{"formula": "NbCo", "sg": "Pnma", "case": "(001) surface plane, 10.0 Å film", "xc": "hybrid DFT (HSE06)", "theoretical band gap [eV]": 0.00}
{"formula": "CaCu3Si3GeO12", "sg": "R-3", "xc": "B3LYP", "theoretical band gap [eV]": 4.07}
{"formula": "Ta3W2Mo3", "sg": "Immm", "case": "(010) surface plane, 9.0 Å film", "xc": "hybrid DFT (HSE06)", "theoretical band gap [eV]": 0.00}
{"formula": "Li4BaAs2", "sg": "R-3m", "case": "(10-11) surface plane, 11.4 Å film", "xc": "HISS", "theoretical band gap [eV]": 1.90}
{"formula": "In3PAs2", "sg": "I-4m2", "case": "(100) surface plane, 8.5 Å film", "xc": "DFT (PBEsol)", "theoretical band gap [eV]": 0.93, "measured": "bulk In3PAs2 (alloy, F-43m): band gap 0.7 eV (0 K, transmission edge and photoluminescence)"}
{"formula": "TaMoO4", "sg": "Cmmm", "xc": "HISS", "theoretical band gap [eV]": 0.00}
{"formula": "PbS", "sg": "P63/mmc", "case": "(11-20) surface plane, 6.1 Å film", "xc": "DFT (LDA)", "theoretical band gap [eV]": 0.00, "measured": "PbS (phase not stated): band gap 0.4 eV (298 K, depends on assumed effective masses, p-n junction measurements)"}
{"formula": "Ag2CdSiSeTe3", "sg": "Cm", "case": "(010) surface plane, 17.5 Å film", "xc": "DFT (PBEsol)", "theoretical band gap [eV]": 0.68}
{"formula": "Ti4GeC2S", "sg": "Amm2", "xc": "PBEsol+DMFT", "theoretical band gap [eV]": 0.00}
{"formula": "Hf3Zr3GaBi2", "sg": "P-62m", "case": "(10-10) surface plane, 6.6 Å film", "xc": "hybrid DFT (HSE06)", "theoretical band gap [eV]": 0.00}
{"formula": "MgWO4", "sg": "C2/c", "xc": "HSEsol", "theoretical band gap [eV]": 5.47, "measured": "MgWO4 (wolframite, P2/c): band gap 4.06 eV (direct, optical absorption)"}
{"formula": "Y3Cu3AlIn2", "sg": "Amm2", "xc": "hybrid DFT (HSE06)", "theoretical band gap [eV]": 0.00}
{"formula": "ZrPdSb", "sg": "Pnma", "xc": "HISS", "theoretical band gap [eV]": 0.00}
{"formula": "Zr5TiC6", "sg": "C2/m", "case": "(100) surface plane, 20.8 Å film", "xc": "HISS", "theoretical band gap [eV]": 0.00}
{"formula": "BaAuAl2Ge", "sg": "I4mm", "case": "(100) surface plane, 6.6 Å film", "xc": "hybrid DFT (HSE06)", "theoretical band gap [eV]": 0.00}
{"formula": "ScIrO4", "sg": "P21/c", "case": "(001) surface plane, 10.6 Å film", "xc": "DFT (PBEsol)", "theoretical band gap [eV]": 0.00}